First-principles data

| Crystal | Space group | Method | Result | lab value |
|---|---|---|---|---|
| RhAsTe | #29 | the RPA on formation and cohesion (on PBEsol's orbitals) | RPA cohesive energy 4.03 eV atom⁻¹; RPA formation energy -0.57 eV atom⁻¹ | - |
| YAuSn | #186 | the RPA on formation and cohesion (on PBEsol's orbitals) | RPA cohesive energy 4.36 eV atom⁻¹ | - |
| Li2AuGa | #216 | the RPA on formation and cohesion (on PBEsol's orbitals) | RPA cohesive energy 2.69 eV atom⁻¹; RPA formation energy -0.49 eV atom⁻¹ | - |
| ZrPd3 | R-3m | the RPA on formation and cohesion (on PBEsol's orbitals) | RPA cohesive energy 5.02 eV atom⁻¹ | - |
| SrTiN2 | P4/nmm | the RPA on formation and cohesion (on PBEsol's orbitals) | RPA cohesive energy 5.30 eV atom⁻¹ | - |
| TiVC2 | #227 | the RPA on formation and cohesion (on PBEsol's orbitals) | RPA cohesive energy 6.54 eV atom⁻¹ | - |
| Cs3(B12H12)Br | #166 | the RPA on formation and cohesion (on PBE's orbitals) | RPA cohesive energy 4.01 eV atom⁻¹; RPA formation energy -0.53 eV atom⁻¹ | - |
| rock-salt HgTe | #225 | the RPA on formation and cohesion (on PBEsol's orbitals) | RPA cohesive energy 1.27 eV atom⁻¹; RPA formation energy -0.04 eV atom⁻¹ | HgTe (F-43m): cohesive energy = 295 kJ/mol (heats of formation), formation enthalpy = -7.6 kcal/mol, or -0.165 eV/atom (298 K) |
| Sr2CrN3 | P-1 | the RPA on formation and cohesion (on PBEsol's orbitals) | RPA cohesive energy 4.48 eV atom⁻¹; RPA formation energy -0.95 eV atom⁻¹ | - |
| CaY2ZrO6 | #146 | the RPA on formation and cohesion (on PBEsol's orbitals) | RPA cohesive energy 6.66 eV atom⁻¹ | - |
| LiPd2Cu | P4/mmm | the RPA on formation and cohesion (on PBEsol's orbitals) | RPA cohesive energy 3.24 eV atom⁻¹; RPA formation energy -0.30 eV atom⁻¹ | - |
| Pd2As | #225 | the RPA on formation and cohesion (on PBEsol's orbitals) | RPA cohesive energy 3.60 eV atom⁻¹ | - |
| Ti4RuB2As | #140 | the RPA on formation and cohesion (on PBEsol's orbitals) | RPA cohesive energy 5.60 eV atom⁻¹ | - |
| VCoSi | #62 | the RPA on formation and cohesion (on PBEsol's orbitals) | RPA cohesive energy 5.11 eV atom⁻¹ | - |
| B2 RuGa | #221 | the RPA on formation and cohesion (on PBEsol's orbitals) | RPA cohesive energy 4.90 eV atom⁻¹; RPA formation energy -0.33 eV atom⁻¹ | formation enthalpy = -70.8 kJ/mol, or -0.3669 eV/atom (powder, high-temperature direct synthesis calorimetry) |
| BaRh3B2 | #191 | the RPA on formation and cohesion (on PBEsol's orbitals) | RPA cohesive energy 5.28 eV atom⁻¹; RPA formation energy -0.45 eV atom⁻¹ | - |